Simulation summary

When In2BiAs [I-42d] is calculated with r2SCAN+rVV10, the K$_{0}$ is 48 GPa.
We ran r2SCAN+rVV10 on Sn$_{2}$Te$_{3}$ [C2/m] and found that its K$_{0}$ is 14 GPa.
We ran r²SCAN on B$_{2}$NbO$_{6}$Tl [Pna2$_{1}$] and found that its K$_{0}$ is 38 GPa.
When Fe$_{8}$Si [I4/mmm] is calculated with r²SCAN, the K$_{0}$ is 157 GPa.
When CI$_{2}$Sc$_{2}$ [R-3m] is calculated with r2SCAN+D4, the K$_{0}$ is 40 GPa.
When RuTeSe [P213] is calculated with r2SCAN+rVV10, the K$_{0}$ is 137 GPa.
We ran r²SCAN on MoO$_{7}$SZn$_{2}$ [P2$_{1}$] and found that its K$_{0}$ is 58 GPa.
We ran r2SCAN+rVV10 on Ba3Lu4O9 [R3] and found that its K$_{0}$ is 124 GPa.
We ran r²SCAN on Mn3Fe20B6 [Fm-3m] and found that its K$_{0}$ is 165 GPa.
We ran r²SCAN on B$_{4}$HfTa [P6/mmm] and found that its K$_{0}$ is 286 GPa.
We ran r²SCAN on Ag2GeS3 [Cc] and found that its K$_{0}$ is 37 GPa.
When alpha-BiLi is calculated with LDA, the K$_{0}$ is 42 GPa.
When Magnéli phase tetratitanium heptoxide is calculated with r²SCAN, the K$_{0}$ is 202 GPa.
We ran r²SCAN on Al$_{9}$BCaHfO$_{18}$ [P6$_{3}$/m] and found that its K$_{0}$ is 220 GPa.
When Pd$_{4}$Sc$_{5}$Si$_{6}$ [Immm] is calculated with r²SCAN, the K$_{0}$ is 132 GPa.
When Ba2MgCoV2F14 [C2/c] is calculated with r2SCAN+U, the K$_{0}$ is 68 GPa.
We ran r²SCAN on Bi$_{2}$Ge$_{2}$Sc$_{5}$ [Cmce] and found that its K$_{0}$ is 73 GPa.
When B20 manganese monosilicide is calculated with r²SCAN, the K$_{0}$ is 189 GPa. Measurements on MnSi (P213) find a bulk modulus of 164 GPa.
When As$_{2}$Pa [P4/nmm] is calculated with r2SCAN+rVV10, the K$_{0}$ is 119 GPa.
We ran r²SCAN on Cu2MgGeSe4 [I-42m] and found that its K$_{0}$ is 63 GPa.
We ran r²SCAN on HfIrCu [Pnma] and found that its K$_{0}$ is 186 GPa.
When MnFe6Ga3 [P21/m] is calculated with r²SCAN, the K$_{0}$ is 132 GPa.
We ran r²SCAN on CuGe$_{2}$Hf$_{2}$ [P4/mbm] and found that its K$_{0}$ is 142 GPa.
When CdCoO$_{7}$P$_{2}$ [C2] is calculated with r2SCAN+U, the K$_{0}$ is 131 GPa.